DFT results

crystal	space group	system	functional	remark	result	lab value
Na4PoO5	#2	-	r2SCAN	-	electron density-of-states effective mass 0.52 m_e; hole density-of-states effective mass 18.46 m_e; closest approach in energy of the next band to the lowest conduction band in the vicinity of the CBM 1.18 eV; minimum directional electron effective mass 0.49 m_e; largest principal value of the conduction-band effective mass tensor 0.63 m_e; energy separation between the CBM and the opposite-spin conduction band edge 0.00 eV	-
ordered Sn0.2Ge0.8Te	#160	temperature: 300	r2SCAN+rVV10	-	LTC in the direction of easiest heat flow at 300 K from the phonon Boltzmann equation at the r2SCAN level 2.53 W/m·K; κL (avg., isotopically pure, 300 K, r2SCAN-BTE) 2.17 W/m·K; τ_4ph⁻¹/τ_tot⁻¹ for heat-carrying modes (r2SCAN-BTE, T = 300 K) 15.4 %; phonon mean-free-path at a normalised accumulated thermal conductivity of 0.5 at 300 K (Peierls–Boltzmann equation, r²SCAN) 8.4 nm; BTE-calculated LTC along the a axis at 300 K using r2SCAN 2.53 W/m·K; r2SCAN lattice thermal conductivity κL in the b direction at 300 K from the phonon Boltzmann equation 2.53 W/m·K	-
Zr2HgZn2	#127	-	r2SCAN	-	crystallographic density Dx 9.11 g/cc; energy relative to competing phases -1 meV/atom; energy of cohesion 3.27 eV/atom; DOS(EF) 0.35 per eV per atom	-
Rb2SiO3	#176	-	r2SCAN	-	volume per atom 24.4 Å3/atom	Rb2SiO3 (P21/c): volume = 19.01 Å³/atom (diffraction)
Sr2ZrTi(BO3)4	#2	gap: own, wavelength: 589, thickness: 500	r2SCAN with independent particles and r2SCAN's gap	-	spread of the absorption onset energy E_onset between polarisations 0.03 eV; linear absorption coefficient at a wavelength of 589 nm 0.00 per μm; theoretical maximum solar cell efficiency for a film 500 nm thick 0.6 %; IPA optical dielectric constant 3.60; Abbe value 19.3	-
YCu3Be2	#191	-	r2SCAN	-	shear modulus G 54 GPa; elastic modulus 141 GPa	-
CaDy16HfSe8S19	Cm	-	HSE06	4f levels left out	calculated smallest direct band-gap energy Eg,dir 1.15 eV	-
HfZrAl6	P4/mmm	(101) surface	PBEsol	-	surface energy per unit area 1.81 J m⁻²	-
CuB4As3S2	#119	(001) face	r2SCAN	may be polar	surface energy per unit area 1.39 J m⁻²	-
ZnGaAl	#156	-	r2SCAN with the coupling to phonons	-	Sommerfeld constant γ from r2SCAN 4.23 mJ/(mol K²)	-
ordered Hf0.5Ti0.5Ge2	#22	-	r2SCAN	-	bulk elastic modulus 121 GPa	-
Ag2HgSnTe3S	#8	-	r2SCAN	-	λ (r2SCAN, 0.05 holes/atom) 0.29; ω_log (r2SCAN, 0.05 holes/atom) 5.2 meV; r2SCAN superconducting transition temperature from anisotropic theory with 0.05 holes per atom 0.0 K; r2SCAN superconducting transition temperature at a doping of 0.05 holes per atom 0.0 K	-
InCrTe2	P-3m1	-	r2SCAN	-	bulk elastic modulus 40 GPa	-
TaMo	#221	-	r2SCAN	-	square root of the Fermi-surface average of v_F² 8.66 10⁵ m/s; a-axis plasma frequency 8.08 eV; plasma frequency along the b axis 8.08 eV; plasma energy along the c direction 8.08 eV	-
PtPo7O16	#5	-	HSE06	-	calculated Eg 3.02 eV	-
Mn2TiO6	#136	-	r2SCAN	-	formation enthalpy -2.43 eV/atom	-
In2SnSe3	#156	-	r2SCAN+rVV10	-	crystallographic density Dx 5.42 g/cc; energy relative to competing phases 41 meV/atom; energy of cohesion 3.37 eV/atom	-
Cr5Si3	#140	-	r2SCAN	-	bulk elastic modulus 139 GPa	-
AgAuHg	#156	-	r2SCAN+rVV10	-	shear modulus G 18 GPa; elastic modulus 50 GPa	-
PdCrF6	#2	-	Boltzmann equation in the hybrid HSE06	-	coherence (tunnelling) conductivity normalised to total κL at 300 K (HSE06 + BTE) 3.54 %; mean phonon Γ/ω (HSE06, 300 K) 2.4 %	-
KTiTaO5	Pnma	-	r2SCAN	-	bulk elastic modulus 79 GPa	-
ZnTeO4	#13	-	r2SCAN	-	BTE-calculated LTC along the a axis at 300 K using r2SCAN 6.33 W/m·K; r2SCAN lattice thermal conductivity κL in the b direction at 300 K from the phonon Boltzmann equation 5.39 W/m·K; lattice thermal conductivity along [001] at 300 K obtained by solving the BTE with r2SCAN force constants 6.96 W/m·K; phonon mean-free-path at a normalised accumulated thermal conductivity of 0.5 at 300 K (Peierls–Boltzmann equation, r²SCAN) 29.2 nm; κL (avg., isotopically pure, 300 K, r2SCAN-BTE) 6.36 W/m·K; τ_4ph⁻¹/τ_tot⁻¹ for heat-carrying modes (r2SCAN-BTE, T = 300 K) 9.3 %	-
ordered W0.5Mo0.5O3	#5	-	r2SCAN+U	-	calculated smallest direct band-gap energy Eg,dir 2.22 eV	-
LuCuZn2Te4	#160	-	r2SCAN+rVV10, without spin-orbit coupling, at 300 K	-	electron density-of-states effective mass 1.58 m_e; hole density-of-states effective mass 0.75 m_e	-
La6Al6Sn36Sb11	#164	-	r2SCAN	-	bulk elastic modulus 47 GPa	-
HfTaC2	#141	-	r2SCAN	-	volume per atom 11.7 Å3/atom	-
SrCu2Si	#166	(11-26) face	r2SCAN	-	surface energy per unit area 0.99 J m⁻²	-
Sc3Ti4N7	#146	-	r2SCAN	-	shear modulus G 187 GPa; elastic modulus 452 GPa	-
C29H4	#2	carriers: holes	HSE06	-	smallest HSE06 direct gap between the top two valence bands near the band edge 0.23 eV; in-plane hole effective mass anisotropy m*_max/m*_min (HSE06) 17.8; mh* in the lightest in-plane direction (HSE06) 0.06 m_e	-
AgCuHgSnTe4	#82	temperature: 300	a constant relaxation time in r2SCAN with spin-orbit coupling	-	Seebeck coefficient α (no doping, 300 K) -12 μV/K	-
Ca2InAl2Si3O12F	#11	-	r2SCAN	-	net magnetic moment μ 0.00 μ_B/atom	-
NiPtS2Cl2	#10	-	r2SCAN+rVV10	-	bulk elastic modulus 36 GPa	-